## PbGe₃ in R3m
r2SCAN results
density: 6.479 g/cm³
average nearest-neighbor distance: 2.553 angstrom
unit cell dimension a: 4.235 angstrom
unit-cell parameter c: 42.07 angstrom
mean Pb-site bond distance (CN = 4): 2.683 angstrom

## SrTi₂HfO₆ in P6̄m2
PBEsol results
density: 5.744 g/cm³
average nearest-neighbor distance: 2.064 angstrom
unit cell dimension a: 3.554 angstrom
unit-cell parameter c: 12.10 angstrom
mean Ti-site bond distance (CN = 6): 2.204 angstrom

## CsInSe3 in Cc
HSE06 results
density: 4.236 g/cm³
average nearest-neighbor distance: 2.717 angstrom
unit cell dimension a: 8.948 angstrom
lattice constant b: 12.97 angstrom
unit-cell parameter c: 7.401 angstrom
lattice angle β of the conventional cell: 117.8 deg

## lithium ruthenate in C2/m, C2 chemical order, 50% hetero-pairs
r2SCAN results
density: 5.322 g/cm³
average nearest-neighbor distance: 1.972 angstrom
unit cell dimension a: 4.743 angstrom
lattice constant b: 8.773 angstrom
unit-cell parameter c: 5.118 angstrom
lattice angle β of the conventional cell: 107.2 deg
experimental value: Li2RuO3 (C2/m): a = 5.021, b = 8.755 Å (single crystal, 100 K, single-crystal diffraction, on the paper's own axes)

## Ti₆NiAl in Pm3̄, +0.5% isotropic strain within the (001) plane
r2SCAN results
density: 4.901 g/cm³
average nearest-neighbor distance: 2.514 angstrom
shortest bond length from Al to its first coordination sphere: 2.814 angstrom
maximum distance from Al to its first-shell neighbors: 2.833 angstrom
perpendicular strain ε_⊥ along the (001) normal: -0.436 %

## niobium monoselenide in P6̄m2
r2SCAN results
density: 8.000 g/cm³
average nearest-neighbor distance: 2.640 angstrom
unit cell dimension a: 3.442 angstrom
unit-cell parameter c: 3.478 angstrom
mean Se-site bond distance (CN = 6): 2.640 angstrom

## Cu₄Cd₃GeBi₄ in P4̄3m
r2SCAN results
density: 9.291 g/cm³
average nearest-neighbor distance: 2.761 angstrom
unit cell dimension a: 6.448 angstrom
mean Ge-site bond distance (CN = 4): 2.697 angstrom

## Zr₄Au₄AlGa₃ in P4̄3m, uniaxially strained by +2% along [001]
HSE06 results
density: 9.334 g/cm³
average nearest-neighbor distance: 2.711 angstrom
shortest bond length from Zr to its first coordination sphere: 2.711 angstrom
maximum distance from Zr to its first-shell neighbors: 2.736 angstrom
average Poisson strain: -0.678 %

## Na₄K₂I₅Cl in C2/m
HSE06 results
density: 3.249 g/cm³
average nearest-neighbor distance: 3.173 angstrom
unit cell dimension a: 8.061 angstrom
lattice constant b: 14.05 angstrom
unit-cell parameter c: 8.047 angstrom
lattice angle β of the conventional cell: 109.6 deg

## La₂ScLuO₆ in Pm
PBEsol results
density: 6.170 g/cm³
average nearest-neighbor distance: 2.128 angstrom
unit cell dimension a: 6.226 angstrom
lattice constant b: 4.010 angstrom
unit-cell parameter c: 6.622 angstrom
lattice angle β of the conventional cell: 104.9 deg

## Mg₂BO₃F in R3̄c
HSE06 results
density: 1.894 g/cm³
average nearest-neighbor distance: 1.586 angstrom
unit cell dimension a: 4.964 angstrom
unit-cell parameter c: 31.16 angstrom
mean Mg-site bond distance (CN = 4): 1.932 angstrom

## Ba2PtCoSb2 in P-6m2
PBEsol results
density: 7.593 g/cm³
average nearest-neighbor distance: 2.905 angstrom
unit cell dimension a: 4.474 angstrom
unit-cell parameter c: 9.741 angstrom
mean Co-site bond distance (CN = 3): 2.583 angstrom